DFT results

BaGeBi2 (space group Cmcm) | PET-MAD-S 1.6 (machine-learned potential) (remark: doubtful: it relaxed to a cell whose proportions differ from the given one's by over 8%; without LO-TO splitting) | highest Γ-point phonon frequency: 127 cm⁻¹
Ga3Co2RuSc3 (space group P-62m, #189) | LDA | mean density of states in a window of roughly ±0.2 eV centred on EF: 0.933 states/eV per atom
Sn2LuLa2 (space group Immm, #71), with the lattice vectors of La2ScSn2 | r2SCAN+D3(BJ)-ATM | mean density of states in a window of roughly ±0.2 eV centred on EF: 0.799 states/eV per atom
beta′-ZnCu, (111) biaxial strain, ε = +1.5% | WC | cell volume per atom: 12.7 Å³ per atom; vs measured: unstrained ZnCu (Pm-3m): volume = 12.77 Å³/atom (diffraction)